{"formula": "cubic tantalum nitride", "observed": "TaN (phase not stated): formation enthalpy = -58.2 kcal/mol (298 K)", "xc": "r2SCAN-L", "formation energy [eV per atom]": -0.88}
{"formula": "zircon-type holmium orthovanadate", "observed": "volume = 13.30 Å³/atom (diffraction)", "xc": "vdW-DF-cx", "V/N [Å3/atom]": 13.1}
{"formula": "B1 silver bromide", "case": "at the r²SCAN equilibrium geometry", "observed": "refractive index = 2.25 (printed as n_e)", "xc": "r2SCAN with independent particles and r2SCAN's gap, at long wavelengths", "real part of the refractive index": 2.31, "birefringence Δn": 0.000}
{"formula": "zircon-type yttrium arsenate", "xc": "vdW-DF3-opt2", "calculated smallest valence-to-conduction band separation at the same k-point [eV]": 3.93}
{"formula": "Sr2Si5N8", "sg": "Pmn21", "xc": "LAK", "formation energy [eV per atom]": -1.31}
{"formula": "barium zinc pyrophosphate (BaZnP2O7)", "sg": "P-1, No. 2", "xc": "r2SCAN0", "calculated electronic band gap [eV]": 7.76}
{"formula": "titanium nitride (TiN)", "observed": "C44 = 163 GPa (cubic)", "xc": "BLYP", "single-crystal elastic constant C33 [GPa]": 517, "single-crystal elastic constant C44 [GPa]": 160, "single-crystal elastic constant C66 [GPa]": 160}
{"formula": "vacancy-ordered double perovskite cesium tellurium iodide", "xc": "optB86b-vdW", "V/N [Å3/atom]": 44.1}
{"formula": "kotoite-type magnesium orthoborate", "case": "at the r2SCAN+rVV10 geometry", "xc": "r²SCAN", "electronic part of the relative permittivity (εel)": 2.75}
{"formula": "gadolinium gallium garnet (Gd3Ga5O12)", "sg": "Ia-3d, No. 230", "observed": "C44 = 90.42 GPa (garnet, single crystal)", "xc": "r²SCAN", "single-crystal elastic constant C33 [GPa]": 284, "single-crystal elastic constant C44 [GPa]": 88.9, "single-crystal elastic constant C66 [GPa]": 88.9}
{"formula": "pyrite-type manganese diselenide", "sg": "Pa-3, No. 205", "case": "at the r²SCAN equilibrium geometry", "xc": "LC-ωPBE", "calculated smallest valence-to-conduction band separation at the same k-point [eV]": 6.62}
{"formula": "rock-salt potassium fluoride", "observed": "formation enthalpy = -134.5 kcal/mol (from solid metal and gaseous halogen)", "xc": "revPBE+D3", "formation energy [eV per atom]": -2.79}